| formula | space group | case | experiment | method | result |
|---|---|---|---|---|---|
| rock-salt gallium arsenide | - | - | GaAs (F-43m): shear modulus = 46.6 GPa, Young's modulus = 124 GPa; GaAs (sphalerite, F-43m): Poisson's ratio = 0.29 | PBE | density of electronic states g(E) within roughly 0.2 eV on either side of the Fermi level 0.578 states/eV per atom; average Fermi velocity 9.144 10⁵ m/s; Hill shear modulus 21.42 GPa; Hill Young's modulus E$_{H}$ 58.57 GPa; total energy per atom referenced to the zinc-blende (B3) structure 310.9 meV atom⁻¹; Poisson's ratio (Voigt–Reuss–Hill average) 0.367 |
| rhombohedral ordered Hf$_{0.8}$Zr$_{0.2}$N | R$\bar{3}$m, No. 166 | at 15 GPa | - | r2SCAN | density of electronic states g(E) within roughly 0.2 eV on either side of the Fermi level 0.301 states/eV per atom |
| rhombohedral AuMnC$_{2}$O$_{6}$ | R$\bar{3}$, No. 148 | at 20 GPa | - | WC | density of electronic states g(E) within roughly 0.2 eV on either side of the Fermi level 0.304 states/eV per atom; spin polarization near E$_{F}$ -99.85 %; max. atomic spin moment m$_{s}$ 1.495 Bohr magnetons |
| hexagonal Y$_{2}$TlP$_{3}$ | P$\bar{6}$m2, No. 187 | - | - | WC | density of electronic states g(E) within roughly 0.2 eV on either side of the Fermi level 0.282 states/eV per atom |
| trigonal MoGeC$_{2}$ | P3m1, No. 156 | +4.5% uniaxial strain along [0001] | - | LDA | density of electronic states g(E) within roughly 0.2 eV on either side of the Fermi level 0.430 states/eV per atom |
| LaIrSi3 | I4mm | -2% biaxial strain in the (001) plane | - | optB88-vdW | density of electronic states g(E) within roughly 0.2 eV on either side of the Fermi level 0.301 states/eV per atom; energy difference ΔE with respect to the unstrained lattice 10.62 meV atom⁻¹; mean biaxial stress (tension positive) -4.664 GPa |
| tetragonal FeCoPd | I4mm, No. 107 | - | - | revTPSS | density of electronic states g(E) within roughly 0.2 eV on either side of the Fermi level 0.742 states/eV per atom; average Fermi velocity 3.274 10⁵ m/s; spin polarization near E$_{F}$ -63.63 %; max. atomic spin moment m$_{s}$ 2.901 Bohr magnetons |
| hexagonal TaVC$_{2}$ | P$\bar{6}$m2, No. 187 | - | - | PBEsol | density of electronic states g(E) within roughly 0.2 eV on either side of the Fermi level 0.570 states/eV per atom; average Fermi velocity 4.424 10⁵ m/s; orientationally averaged unscreened plasma frequency 5.437 eV; intraband plasma frequency ω$_{p}$ (E ∥ ab) 4.684 eV; c-axis unscreened plasma energy 6.694 eV; direction-averaged resistivity scaling figure of merit (ρ$_{0λ}$) 8.482 10⁻¹⁶ Ω m² |
| hexagonal FeBC | P6$_{3}$mc, No. 186 | +1% biaxial strain in the (11-20) plane | - | r2SCAN+rVV10 | density of electronic states g(E) within roughly 0.2 eV on either side of the Fermi level 0.163 states/eV per atom; spin polarization near E$_{F}$ -54.53 %; max. atomic spin moment m$_{s}$ 2.930 Bohr magnetons |
| Ni2Cu3 | R-3m | +3% uniaxial strain along [0001] | - | PBEsol | density of electronic states g(E) within roughly 0.2 eV on either side of the Fermi level 0.692 states/eV per atom; energy difference ΔE with respect to the unstrained lattice 8.497 meV atom⁻¹; uniaxial stress σ (positive in tension) 8.018 GPa; spin polarization near E$_{F}$ -6.57 % |
| ordered ReS₁.₅Se₀.₅ | P3m1 | - | - | LDA | density of electronic states g(E) within roughly 0.2 eV on either side of the Fermi level 0.744 states/eV per atom |
| monoclinic Mo₂WHfN₄ | C2/m | +3% equibiaxial strain in (001) | - | r2SCAN | density of electronic states g(E) within roughly 0.2 eV on either side of the Fermi level 0.358 states/eV per atom; energy difference ΔE with respect to the unstrained lattice 40.83 meV atom⁻¹; mean biaxial stress (tension positive) 19.87 GPa |